Sn3Si5 in P-43m was studied in DFT-r2SCAN (remark: without LO-TO splitting), where its highest optical phonon frequency at Γ equals 428 cm-1.
Experimentally, BaSe (Fm-3m) at ambient pressure has a volume of 35.94 Å³/atom (diffraction). Within DFT-r2SCAN, rock-salt BaSe in Fm-3m (at 1.5 GPa) is found to have a cell volume per atom of 35.6 Å^3/atom.
Within DFT-r2SCAN, a sheet of SnPtS2Se2 is found to have an E_vac − E_CBM of 4.82 eV.
Within PET-OMat-S (machine-learned potential), TaNbMo2C2 in P3m1 (P3m1 order with 30% unlike pairs) is found to have a c44 of 89.57 GPa, a highest Γ-point phonon frequency of the simulation cell of 654.9 cm-1 and an energy per atom referenced to the P3m1-ordered phase with 40% unlike pairs of -2.800 meV per atom.
Within PET-OMAD-S (machine-learned potential), CsGaS2-mC16 in C2/c (-1.2% biaxial strain in the (001) plane) is found to have an E(ε) − E(0) of 0.783 meV per atom and a mean biaxial stress (tension positive) of -0.353 GPa.
Cd4TeS3 in P-43m (+1.6% uniaxial strain along [111]) was studied in DFT-PBEsol, where its calculated minimum direct energy gap equals 0.583 eV.
KAgO in I4/mmm was studied in PBE+D4, where its E_f equals -0.74 eV/atom.
Ge2Sb2Se2Te3 in Cm (biaxially strained by +1.5% in the (001) plane) was studied in DFT (LDA), where its mean biaxial stress (tension positive) equals 1.912 GPa.
Within MACE-MPA-0+D3(BJ) (machine-learned potential), MgZn3O4 in Pmm2 (biaxially strained by +1.5% in the (001) plane) is found to have an E(ε) − E(0) of 1.433 meV per atom and a mean biaxial stress (tension positive) of 1.235 GPa.
CsKO in F-43m was studied in MACE-MPA-0 (machine-learned potential) (remark: without LO-TO splitting), where its highest optical phonon frequency at Γ equals 136 cm-1.
ZrSiGe2 in P3m1 was studied in DFT-PBEsol, where its cell volume per atom equals 24.7 Å^3/atom.
Within DFT-PBEsol, Zr2TaTiSi4 in Pm (+2% [100] uniaxial strain) is found to have a cell parameter a of 5.241 Å, a length of lattice vector b of 3.705 Å, a unit-cell parameter c of 6.657 Å, a volumetric mass density of 6.727 g cm⁻³, an average nearest-neighbour interatomic distance of 2.534 Å and a d_min(Zr–first shell) of 2.689 Å.
VAlO3 in R32 (+1.5% biaxial strain in (0001), no Poisson relaxation) was studied in DFT-PBEsol, where its average nearest-neighbour interatomic distance equals 1.937 Å, its d_min(V–first shell) equals 1.979 Å and its longest V–X distance (X = first-shell neighbor) equals 2.076 Å.
La2Ni2In in P4/mbm (+1.12% shear, axes [100] and [001]) was studied in DFT-PBEsol, where its DOS near EF (about ±0.2 eV) equals 0.653 states/eV per atom, its E(ε) − E(0) equals 0.347 meV per atom and its tangential stress equals 0.460 GPa.
silicon carbide in P6_3/mmc was studied in GFN1-xTB (tight binding), where its lowest Γ-point phonon frequency excluding acoustic modes (imaginary reported as negative) equals 43.34 cm-1.
Fe2Pt3Ni3 in P-4m2 was studied in DFT-PBEsol, where its magnetization M equals 1.20 Bohr magnetons per atom.
ilmenite-type magnesium metagermanate (at a pressure of 2.5 GPa) was studied in DFT-PBEsol, where its hole conductivity effective mass (directional harmonic mean) equals 2.029 m₀.
Experimentally, FeCo (Pm-3m) has a volume of 11.66 Å³/atom (diffraction). B2 FeCo was studied in SCAN, where its cell volume per atom equals 11.2 Å^3/atom.
Within DFT-PBE, RuCo8Zn7Sb8 in Fm-3m is found to have a calculated Eg sampled on the k-grid (possibly larger than the full-zone gap, set to 0 when less than 0.1 eV) of 0.00 eV.
Within DFT-r2SCAN, LiOsO3 in R-3c (-3% biaxial strain in the (0001) plane) is found to have a DOS near EF (about ±0.2 eV) of 0.569 states/eV per atom, an E(ε) − E(0) of 17.81 meV per atom and a mean biaxial stress (tension positive) of -9.814 GPa.
Within HSE06@PBE, NaBaBi in P-62m (biaxially strained by +2.25% in the (0001) plane) is found to have a calculated VBM–CBM gap of 0.74 eV.
Experimentally, AlN (F-43m) has a band gap of 5.34 eV (zinc blende, indirect). AlN in F-43m was studied in DFT-HSE06, where its calculated VBM–CBM gap equals 4.55 eV.
Ca2AlTaO6 in P4/mmm was studied in HSEsol, where its calculated minimum direct energy gap equals 3.609 eV.
Within LAK, Al2AsSb in R3m is found to have a me* of 0.14 m₀.
HfNiPb5 in P4/mmm was studied in MACE-MPA-0 (machine-learned potential), where its lowest Γ-point phonon frequency excluding acoustic modes (imaginary reported as negative) equals -42.92 cm-1.
Cu4InGa3O8 in P-3m1 (+0.75% shear, axes [11-20] and [0001]) was studied in DFT-PBEsol (remark: doubtful), where its hole conductivity effective mass (directional harmonic mean) equals 3.175 m₀.
Cd2SSe in P3m1 was studied in mBJ, where its calculated VBM–CBM gap equals 2.16 eV.
Within DFT-PBEsol, Ge9Si in R3m (biaxially strained by -1.5% in the (0001) plane) is found to have a strain component in the direction normal to (0001) of 0.579 %.
HfMn6Sn6 in P6/mmm (+1.5% biaxial strain in the (0001) plane) was studied in WC, where its magnetization M equals 1.02 Bohr magnetons per atom.
Within vdW-DF-cx, GaAlSb2 in Cm (+4.5% shear, axes [100] and [010]) is found to have a me* of 0.03 m₀.
Within PET-MAD-S 1.6 (machine-learned potential), a sheet of HfZrSe4 (+1% uniaxial strain along a shortest lattice vector) (remark: without LO-TO splitting) is found to have a highest optical phonon frequency at Γ of 242 cm-1.
Within DFT-PBEsol, Mo5B6 in Cmmm is found to have a DOS near EF (about ±0.4 eV) of 0.398 states/eV per atom, a shear modulus (VRH average) of 204.3 GPa, a Young's modulus E in the Hill approximation of 507.6 GPa, a Poisson's ratio (Voigt–Reuss–Hill average) of 0.242, an aggregate compressional wave velocity VP of 8.429 km s⁻¹ and a transverse acoustic velocity vT in polycrystalline form of 4.917 km s⁻¹.